Computed values

DFT-HSE06 gives LaO$_{2}$ (P$\bar{1}$) an atomic volume of 16.3 A^3/atom. DFT (LDA) predicts that Ti$_{3}$Mo$_{3}$Ge$_{2}$Si (P$\bar{6}$2m) has an atomic volume of 14.7 A^3/atom. vdW-DF3-opt2 predicts that monoclinic Nb$_{6}$C$_{5}$ has an atomic volume of 12.1 A^3/atom. Experimentally, it has a volume of 12.00 Å³/atom (diffraction). rSCAN gives PbSi$_{5}$C$_{2}$ (Amm2) an atomic volume of 16.5 A^3/atom. PBEsol+D4 predicts that AlB4As5 (R3m) has an atomic volume of 14.9 A^3/atom. r2SCAN+rVV10 predicts that TiNbGe (I4/mmm) has an atomic volume of 16.8 A^3/atom. vdW-DF2 gives In$_{3}$GaSb$_{4}$ (P$\bar{4}$m2) an atomic volume of 38.3 A^3/atom. HISS gives FrTl$_{2}$TaO$_{4}$ (I$\bar{4}$2m) an atomic volume of 23.0 A^3/atom.